| Compound | Symmetry | System | Method | Remark | Theoretical electronic band gap [eV] | observed |
|---|---|---|---|---|---|---|
| RuGe | R-3m, no. 166 | - | r2SCAN+SOC | - | 0.0 | RuGe (B20 cubic, P213): band gap = 0.15 eV (ceramic, electrical resistivity) |
| Ca<sub>2</sub>Al<sub>3</sub> | Immm, no. 71 | - | HSE06 hybrid DFT | - | 0.0 | - |
| CaIrO3-type MgSiO<sub>3</sub> | - | - | evGW@r2SCAN | - | 8.7 | MgSiO3 (enstatite, Pbca): band gap = 8.8 eV (300 K, normal-incidence specular reflectance) |
| MgLaPt<sub>2</sub>P<sub>2</sub> | P-3m1, no. 164 | on the lattice of MgLaNi2P2 | HSE06 hybrid DFT | - | 0.0 | - |
| Sc<sub>4</sub>Cu<sub>3</sub>Ru | Im-3m, no. 229 | - | DFT (PBEsol) | - | 0.0 | - |
| HfSn3O8 | P-4m2 | -0.5% uniaxial strain along [001] | HSE06 hybrid DFT | - | 4.0 | - |
| LiCu3TiTe4 | P-43m | +4.5% biaxial strain in the (111) plane | HSEsol+SOC | - | 1.7 | unstrained LiCu3TiTe4 (P-43m): band gap = 1.34 eV (powder, diffuse reflectance) |
| WTa<sub>3</sub>Se<sub>4</sub>Te<sub>4</sub> | P3m1, no. 156 | - | HSE06 hybrid DFT | - | 0.0 | - |
| ZrAuGa | C2/m, no. 12 | - | HSE06 hybrid DFT | - | 0.0 | - |
| Ti<sub>4</sub>Ru<sub>3</sub>Ag | Pmmm, no. 47 | - | HSE06 hybrid DFT | - | 0.0 | - |
| Cs<sub>2</sub>HgGeS<sub>4</sub> | C2, no. 5 | on the lattice of Cs2HgSnS4 | HSE06 hybrid DFT | - | 2.9 | - |
| ScZrZnCd | I4/mmm, no. 139 | - | r2SCAN meta-GGA | - | 0.0 | - |
| L21 MnFe<sub>2</sub>Si | - | -0.75% uniaxial strain along [001] | HSE06 hybrid DFT | - | 0.0 | - |
| Nb<sub>4</sub>PdIn | P2/m, no. 10 | - | HSEsol+SOC | - | 0.0 | - |
| wolframite-type ScTaO4 | P2/c | - | HSE06 hybrid DFT | - | 5.8 | - |
| Hf<sub>2</sub>TiS<sub>5</sub>Se | Cm, no. 8 | +4.5% uniaxial strain along [100] | RS-DDH | - | 1.1 | - |
| beta-Ga<sub>2</sub>O<sub>3</sub> | C2/m, no. 12 | - | r2SCAN+D3(BJ)-ATM | - | 3.1 | band gap = 4.8 eV (approximate) |
| Rb<sub>2</sub>PbZnF<sub>6</sub> | Fm-3m, no. 225 | on the lattice of Rb2CdZnF6 | HSE06 hybrid DFT | - | 5.4 | - |
| SeTe2 | P1 | - | HSEsol | doubtful: the cells may differ in a second way, such as a distortion that only some of them made, so their differences needn't come from the stated change | 1.1 | - |
| B11 TiAu | P4/nmm | +1.12% shear strain between [110] and [001] | HSE06 hybrid DFT | - | 0.0 | - |
| SiSe<sub>2</sub> | Ibam, no. 72 | at 6 GPa | SCAN+rVV10 | - | 1.5 | SiSe2 (phase not stated) at ambient pressure: band gap = 2.4 eV |
| Sr<sub>4</sub>As<sub>2</sub>BrI | R-3m, no. 166 | - | DFT (PBEsol) | - | 1.3 | - |
| SnBr<sub>4</sub> | P-43m, no. 215 | - | DFT-LDA | - | 2.2 | - |
| CaZn2 | Imma | - | HSE06 hybrid DFT | - | 0.0 | - |
| Sn<sub>5</sub>STe<sub>4</sub> | C2/m, no. 12 | on the lattice of Pb5STe4 | optB88-vdW | - | 0.2 | - |
| stannite-type Cu<sub>2</sub>HgSnS<sub>4</sub> | - | -2.4% uniaxial strain along [100], other dimensions held | HSE06 hybrid DFT | - | 0.9 | unstrained Cu2HgSnS4 (I-42m): band gap = 0.9 eV (powder, diffuse reflectance) |
| cubic InP | F-43m, no. 216 | +5.4% shear strain between [001] and [110] | HSEsol | - | 1.2 | unstrained InP (zincblende, F-43m): band gap = 1.34 eV (300 K, direct) |
| Cd2SnO4 | Pbam | +2.4% shear strain between [001] and [010] | LAK | - | 1.4 | - |
| NaAu3ZrTe4 | P-43m | - | r2SCAN meta-GGA | - | 0.9 | - |
| GdVO4 | P4/nbm | - | HSE06 hybrid DFT | - | 3.8 | - |
| BaSnF6 | R-3m | - | HSE06 hybrid DFT | - | 7.6 | - |
| ZrTiO4 | I-4m2 | - | r2SCANh+SOC | - | 3.5 | ZrTiO4 (alloy, Pbcn): band gap = 3.65 eV (diffuse reflectance at room temperature) |